## TiMoN2 (P-3m1, trigonal), (10-10) surface plane, 7.4 Å film
vdW-DF-cx results
work function Φ: 4.13 eV

## LaY (P-6m2, hexagonal), (11-20) surface plane, 9.0 Å film
DFT-PBEsol results
work function Φ: 2.94 eV

## SrCu2As2 (I4/mmm, tetragonal), (101) surface plane, 11.6 Å film
RPBE results
work function Φ: 4.48 eV

## Ti3MoN2 (Imm2), (100) surface, 8.2 Å film
DFT-PBE results
work function Φ: 3.56 eV

## GdPt3 (Pm-3m, cubic), (111) surface plane, 4.7 Å film
DFT-r2SCAN results
work function Φ: 3.91 eV

## MgSi (P-1), (010) surface, 11.5 Å film
RPBE results
work function Φ: 3.13 eV

## Cu3Al2, (001)-cut slab, about 8 Å thick ({210} on the underlying cubic axes), with In for the outermost Al
DFT-PBE results
work function Φ: 4.18 eV

## TiSnS4 (C2/m, monoclinic), free-standing 2D crystal, 2 layers
PBE+D3(BJ) results
remark: doubtful
work function Φ: 6.33 eV

## CaPtGa (Pnma), (010) surface, 6.6 Å film
DFT (LDA) results
work function Φ: 3.21 eV

## ZrPtSi2 (Pmc2_1, orthorhombic), (010) surface plane, 6.9 Å film
DFT-r2SCAN results
work function Φ: 3.00 eV

## Ir, (110) surface plane, 12.2 Å film
DFT-r2SCAN results
work function Φ: 4.97 eV
experimental value: work function = 5.42 eV (single crystal, (110) face, recommended value from a review of measurements)

## HfZrC2 (P4/mmm, tetragonal), (110) surface plane, 7.0 Å film
DFT-PBE results
work function Φ: 3.86 eV

## Be2Mn (P63/mmc), (10-10) surface, 10.7 Å film
DFT-PBEsol results
remark: doubtful
work function Φ: 4.76 eV

## Pb, (0001)-cut slab, about 12 Å thick, with Li for the outermost Pb
revPBE results
work function Φ: 2.45 eV

## ZrSeTe, free-standing 2D crystal
DFT-PBEsol results
remark: doubtful
work function Φ: 5.01 eV

## Pt2Rh, (0001)-cut slab, about 14 Å thick ({111} on the underlying cubic axes), with Au for the outermost Pt
DFT-PBEsol results
work function Φ: 5.34 eV